Computed values

WMn3O6 (space group R-3, rhombohedral), [11-20] axis strained uniaxially by -1.5% by rSCAN (remark: not the ground state; doubtful) => me* 1.77 m_0
Cu2EuBaSe2F2 (space group P4mm, tetragonal), -1% equibiaxial strain in (001) by PET-OMat-S (machine-learned potential) => elastic strain energy 0.918 meV atom⁻¹, average in-plane normal stress (+ tensile, − compressive) -0.764 GPa
LaY3Ge2Mo2O16 (space group C2, monoclinic) by r2SCAN meta-GGA => unit-cell parameter a 7.302 Å, cell parameter along the b axis 11.15 Å, unit-cell edge length c 7.275 Å, volumetric mass density 5.600 g/cc, mean nearest-neighbor separation 1.877 Å, interaxial angle β in the conventional cell 90.16 degrees
NiW2TiSi4 (space group Pm, monoclinic), uniaxial ε_[010] = +2.4%, ε⊥ = 0 by HSE06 hybrid DFT => electronic density of states near the Fermi level (within about 0.2 eV) 0.507 states/eV per atom
Ba2Bi2O5 (space group P21/c), +1.5% uniaxial strain along [010], other dimensions held by HSE06 hybrid DFT => calculated band gap 2.96 eV
Ti6Y2N (space group P-3m1) by r2SCAN meta-GGA => formation energy per atom -0.31 eV per atom
CaIrO3-type MgGeO3, +1% equibiaxial strain in (100) by r2SCAN meta-GGA => V/N 9.3 Å3/atom; vs observed: unstrained MgGeO3 (C2/c): volume = 10.88 Å³/atom (293 K, diffraction)
Hg3MnSe4 (space group P-43m, cubic), -0.5% equibiaxial strain in (111) by DFT (PBEsol) => V/N 27.4 Å3/atom